La5AgS8 in I-4; DFT (r2SCAN); calculated direct gap Eg,dir 2.320 eV
germanium tetrafluoride (GeF4) in I-43m, cubic; HSE06+D3; calculated direct gap Eg,dir 8.458 eV
CdMg2S5Sn2 in R3m, rhombohedral; evGW0@r2SCAN; calculated direct gap Eg,dir 1.228 eV
C4H4TlI3N2 in P-1, triclinic; GW (G0W0@r2SCAN); calculated direct gap Eg,dir 4.006 eV
CdPbSe2 in Pmc2_1, orthorhombic; DFT (r2SCAN); calculated direct gap Eg,dir 2.052 eV
C8H6F4 in P-1, triclinic; PBE0; calculated direct gap Eg,dir 5.764 eV
orthorhombic cadmium titanate in Pnma, orthorhombic, +1.6% [001] uniaxial strain; hybrid DFT (HSE06); calculated direct gap Eg,dir 3.674 eV; median optical transition energy E_med 6.868 eV; vs experiment: unstrained CdTiO3 (Pnma): band gap = 2.8 eV (powder, diffuse reflectance)
ordered Mg0.2Hg0.4Zn0.4S in C222_1, orthorhombic; hybrid DFT (HSE06); calculated direct gap Eg,dir 1.770 eV